At the r2SCAN level, ScGe2BiSe5 in P3m1 (+2% biaxial strain in the (0001) plane) (remark: doubtful) shows a density of states within about 0.2 eV of the Fermi level of 0.156 states/eV per atom.
According to WC, Co₃Fe in Cmmm has a density of states within about 0.2 eV of the Fermi level of 1.010 states/eV per atom, a mean Fermi velocity of 2.936 10⁵ m/s, a spin polarisation near the Fermi level of -64.17 % and a largest spin moment on one atom of 2.505 μB.
According to PBEsol, PtIrSi₂ in P2₁/m ((010) biaxial strain, ε = +0.5%) has a density of states within about 0.2 eV of the Fermi level of 0.134 states/eV per atom, an energy relative to the unstrained cell of 0.868 meV/atom and a mean in-plane stress, positive in tension of 1.903 GPa.
At the PBE level, Rh₃Fe₃AsP₂ in Pm (in the Fe₃Co₃AsP₂ lattice) shows a density of states within about 0.2 eV of the Fermi level of 0.623 states/eV per atom, a spin polarisation near the Fermi level of -50.04 % and a largest spin moment on one atom of 2.146 μB.
According to vdW-DF-cx, TaSi₄C₃Ge₂ in P3m1 has a density of states within about 0.2 eV of the Fermi level of 0.370 states/eV per atom.
At the PBE level, Hf3P2S3 in P-62m (+1% biaxial strain in the (0001) plane, other dimensions held) shows a density of states within about 0.2 eV of the Fermi level of 0.141 states/eV per atom and a mean in-plane stress, positive in tension of 3.263 GPa.
According to r2SCAN, Ru₂BaP₂ in I4/mmm (in the BaRu₂As₂ lattice) has a density of states within about 0.2 eV of the Fermi level of 0.321 states/eV per atom.
According to PBEsol, Ta3NbC4 in I4/mmm (-2.25% uniaxial strain along [100], other dimensions held) has a density of states within about 0.2 eV of the Fermi level of 0.309 states/eV per atom, an energy relative to the unstrained cell of 15.90 meV/atom and a uniaxial stress, positive in tension of -20.41 GPa.
At the PBE level, MgFeO2 in P4/mmm shows a density of states within about 0.2 eV of the Fermi level of 0.428 states/eV per atom, a mean Fermi velocity of 3.954 10⁵ m/s, a spin polarisation near the Fermi level of -58.90 % and a largest spin moment on one atom of 2.506 μB.
According to rSCAN, Bi₂V₃Sc₃ in Amm2 (under an applied pressure of 2 GPa) (remark: doubtful) has a density of states within about 0.2 eV of the Fermi level of 1.060 states/eV per atom.
According to SCAN, α-MnS in Fm-3m ((001) biaxial strain, ε = +2.4%) (remark: not the ground state) has a density of states within about 0.2 eV of the Fermi level of 0.173 states/eV per atom, a mean Fermi velocity of 3.974 10⁵ m/s, a spin polarisation near the Fermi level of 25.87 % and a largest spin moment on one atom of 4.465 μB. As measured, unstrained MnS (Fm-3m) has an ordered moment of 4.54 μB (for Mn, at 4.2 K, by neutron diffraction).
According to r2SCAN, Al₄Ni₃ in C2/m has a density of states within about 0.2 eV of the Fermi level of 0.242 states/eV per atom.
At the PBEsol level, PbAlLa in I4₁md shows a density of states within about 0.2 eV of the Fermi level of 0.386 states/eV per atom.
At the MS2 level, RuHfSr₂O₆ in C2/m ((001) biaxial strain, ε = +3%) shows a density of states within about 0.2 eV of the Fermi level of 0.141 states/eV per atom, a spin polarisation near the Fermi level of -95.52 % and a largest spin moment on one atom of 1.468 μB.
According to r2SCAN, Ru₂MoTi in P4/mmm (uniaxial strain ε = +3% along [001]) has a density of states within about 0.2 eV of the Fermi level of 0.709 states/eV per atom and a mean Fermi velocity of 4.781 10⁵ m/s.
According to vdW-DF-C09, L11 PtCo has a density of states within about 0.2 eV of the Fermi level of 1.126 states/eV per atom, a mean Fermi velocity of 3.712 10⁵ m/s, a spin polarisation near the Fermi level of -66.69 % and a largest spin moment on one atom of 1.862 μB. Experiment gives PtCo (CuAuI type, P4/mmm) an ordered moment of 1.6 μB (for Co, atomically ordered).